Calculated properties

- γ-CuMoO4 [P-1]: DFT (r2SCAN) Néel temperature 14 K, TMF 169 K, Curie–Weiss temperature -109 K; vs experimental value: Néel temperature = 1.75 K (roughly, by heat capacity, on a polycrystal)
- EuPdGe3 [I4mm, No. 107]: r2SCAN+U Néel temperature 10 K, TMF 11 K, Curie–Weiss temperature -17 K, total magnon bandwidth W_mag 0.99 meV; vs experimental value: Néel temperature = 12.2 K (by Mössbauer spectroscopy, on a powder)
- AgMnS2 [P-1, No. 2]: DFT (r2SCAN) Néel temperature 104 K, TMF 145 K
- Hf2Co2Ga [P4/mbm]: DFT (r2SCAN) Néel temperature 222 K